Formula, Space group, System, Functional, Remark, Result, experimental value
potassium manganese hydride (K2MnH6), "Fm-3m, cubic", -, DFT-PBEsol, -, B_0 16 GPa, -
tantalum manganese boride (TaMn2B4), "Immm, orthorhombic", "(010) slab, film thickness 7.8 Å", DFT-PBEsol, -, electron work function 5.01 eV, -
tricalcium divanadate, "C2/m, monoclinic", -, DFT-r2SCAN, -, calculated maximum gap around the Fermi energy 3.849 eV; calculated energy gap between occupied and unoccupied states 3.849 eV, "Ca3V2O8 (R3c): optical gap 3.55 eV (powder, UV-vis diffuse reflectance onset)"
ReSi5N8, P1, far pair, WC, -, total spin magnetic moment of the cell 2 Bohr magnetons; maximum local spin moment 0.393 Bohr magnetons, -
hafnium titanium tantalum nitride (Hf2TiTaN), "P4/mmm, tetragonal", "neutral titanium-on-tantalum antisite (Ti(Ta)), 30-atom supercell", vdW-DF, -, "near-Fermi-level density of states (DOS, window half-width ≈ 0.4 eV) 0.793 states/eV per atom", -
ZnAl2GeN4, "I-42m, tetragonal", "phosphorus atom occupying a nitrogen lattice site (P(N)), substituted fraction x = 1/20", DFT-r2SCAN, -, unit-cell edge length a 4.512 Å; lattice constant c 8.822 Å; ⟨d⟩ from the doped site to its 4 NNs 2.206 Å; relative change in volume per atom 3.398 %, -
CsHO, "Cmc21, orthorhombic", -, DFT-r2SCAN, -, VRH shear modulus G 10.94 GPa; Hill-averaged Young's modulus 28.08 GPa; VRH Poisson's ratio 0.283; longitudinal sound velocity v_l (polycrystalline) 2.844 km s⁻¹; polycrystalline shear wave velocity 1.564 km s⁻¹; Debye temperature (elastic) 196.1 K, -
Ag2CuSnS4, I-4, -, DFT-r2SCAN, -, unit-cell edge length a 5.707 Å; lattice constant c 10.89 Å, -
Cd3O2Cl2, "P21/c, monoclinic", "(010) slab, film thickness 10.1 Å", rMGGAC, -, electron affinity 4.28 eV, -
Sc-Hf-Zr-Al compound ScHfZrAl3, "Imm2, orthorhombic", -, DFT-HSE06, doubtful: it includes the strain energy of another functional's geometry, enthalpy of formation -0.45 eV/atom, -
ScGeSe, "P4/nmm, tetragonal", "(100) slab, film thickness 9.2 Å", DFT-HSE06, -, calculated bandgap energy 0.00 eV, -
titanium vanadium nitride (TiV2N), "P4/nmm, tetragonal", "neutral vacant nitrogen site (Va(N)), pure-element reservoirs, 32-atom supercell", DFT-PBEsol, -, E_f 3.87 eV, -
Sc-Nb-Ru-Rh compound ScNbRuRh, "F-43m, cubic", -, r2SCAN+D3(BJ)-ATM, -, mean atomic volume 15.9 Å^3/atom, -
samarium thallium selenide (SmTlSe2), "R-3m, rhombohedral", -, DFT-HSE06, -, magnetic moment 1.30 Bohr magnetons per atom, -
platinum tantalum sulfide (PtTa2S6), "C2/m, monoclinic", -, SCAN+rVV10, doubtful: it includes the strain energy of another functional's geometry, enthalpy of formation -1.01 eV/atom, -
titanium palladium indium antimonide (Ti2Pd2InSb), "Fdd2, orthorhombic", "tin atom occupying an indium lattice site (Sn(In)), substituted fraction x = 1/4", DFT-HSE06, -, calculated energy gap between occupied and unoccupied states 0.000 eV, -